Simulation summary

B1 NaCl was studied in r2SCAN+rVV10, where its density equals 2.25 g/cm³, its energy above competing phases equals -508 meV/atom and its cohesive energy equals 3.37 eV/atom. Measurements on NaCl (Fm-3m) find a density of 2.17 g/cm³ (halite, 298 K) and a cohesive energy of 153 kcal/mol (six-coordinate structure).

Within r2SCAN+U, CaDyV2O6 (P1) is found to have a density of 6.06 g/cm³ and an energy above competing phases of -6 meV/atom.

Within r²SCAN, RbCu2F6 (I41/amd) is found to have a density of 4.18 g/cm³, an energy above competing phases of -23 meV/atom, a cohesive energy of 3.65 eV/atom and a states at Fermi level of 0.12 per eV per atom.

Within r2SCAN+U, CoSbO4 (P2/c) is found to have a density of 6.76 g/cm³ and an energy above competing phases of 59 meV/atom.

Within r²SCAN, Y4Bi2O9 (C2/m) is found to have a density of 6.97 g/cm³ and a cohesive energy of 6.07 eV/atom.

KSbF4 (P4/nmm) was studied in r2SCAN+rVV10, where its density equals 3.72 g/cm³, its energy above competing phases equals 304 meV/atom and its cohesive energy equals 3.68 eV/atom.

TcFe2MnO6 (R32) was studied in r2SCAN+U, where its density equals 5.62 g/cm³ and its energy above competing phases equals 42 meV/atom.

Tc2W2NaK3O12 (R-3m) was studied in r2SCAN+rVV10, where its density equals 6.24 g/cm³, its energy above competing phases equals 10 meV/atom and its cohesive energy equals 5.59 eV/atom.

Tl3VO4 (I-42m) was studied in r2SCAN+rVV10, where its density equals 7.39 g/cm³, its energy above competing phases equals 103 meV/atom and its cohesive energy equals 4.51 eV/atom.

Within GGA-PBE, FeLaO4 (Cmc21) is found to have a density of 5.93 g/cm³, an energy above competing phases of 42 meV/atom and a cohesive energy of 5.69 eV/atom.

Within r²SCAN, CaLi3F5 (Cmcm) is found to have a density of 2.97 g/cm³, an energy above competing phases of 62 meV/atom and a cohesive energy of 4.71 eV/atom.

SrMgF4 (Cmc21) was studied in r²SCAN, where its density equals 3.92 g/cm³, its energy above competing phases equals 18 meV/atom and its cohesive energy equals 5.19 eV/atom. In experiments on SrMgF4 (Cmcm), the density is 3.9 g/cm³ (X-ray density, X-ray powder diffraction).

ThCo (Cmcm) was studied in r²SCAN, where its density equals 11.83 g/cm³, its energy above competing phases equals -56 meV/atom, its cohesive energy equals 5.50 eV/atom and its states at Fermi level equals 0.65 per eV per atom.

BN (Amm2) was studied in r²SCAN, where its density equals 1.55 g/cm³, its energy above competing phases equals 99 meV/atom and its cohesive energy equals 6.77 eV/atom. Experiment gives BN (F-43m) a cohesive energy of 6.76 eV per atom (with the zero-point energy taken out). Experiment gives BN (cubic, F-43m) a density of 3.5 g/cm³ (approximate).

Within GGA-PBE, ScFeC (P42/mmc) is found to have a density of 4.77 g/cm³, an energy above competing phases of 88 meV/atom, a cohesive energy of 5.91 eV/atom and a states at Fermi level of 0.47 per eV per atom.

Within r2SCAN+U, Pt3NiKO8 (R-3m) is found to have a density of 6.45 g/cm³, an energy above competing phases of 1 meV/atom and a states at Fermi level of 0.49 per eV per atom.

ZnN2H4Te (P21) was studied in GGA-PBE, where its density equals 3.31 g/cm³, its energy above competing phases equals 137 meV/atom and its cohesive energy equals 3.09 eV/atom.

Within r2SCAN+rVV10, KSi2N3 (Imm2) is found to have a density of 3.42 g/cm³, an energy above competing phases of 49 meV/atom and a cohesive energy of 5.31 eV/atom.

Within GGA-PBE, GdV2B6 (P6/mmm) is found to have a density of 6.56 g/cm³, an energy above competing phases of 45 meV/atom, a cohesive energy of 6.44 eV/atom and a states at Fermi level of 0.30 per eV per atom.

Within r2SCAN+U, FeO (Fm-3m) (treated as non-magnetic) is found to have a density of 6.87 g/cm³. When FeO (Fm-3m) is measured, the density is 5.8 g/cm³ (293 K).

Within r²SCAN, CrInSrO4 (Pnma) is found to have a density of 6.23 g/cm³, an energy above competing phases of 56 meV/atom and a cohesive energy of 5.13 eV/atom.

lepidocrocite (FeO2H) (Cmc21) was studied in GGA-PBE, where its density equals 3.92 g/cm³, its energy above competing phases equals 59 meV/atom and its cohesive energy equals 4.49 eV/atom. Experiment gives FeO2H (Cmc21) a density of 3.96 g/cm³ (lepidocrocite, γ, calculated from X-ray cell).

CrGaFe2O6 (Pc) was studied in r2SCAN+U, where its density equals 5.50 g/cm³ and its energy above competing phases equals 21 meV/atom.

CoScP (Pnma) was studied in r²SCAN, where its density equals 5.46 g/cm³, its energy above competing phases equals -21 meV/atom, its cohesive energy equals 5.20 eV/atom and its states at Fermi level equals 0.30 per eV per atom.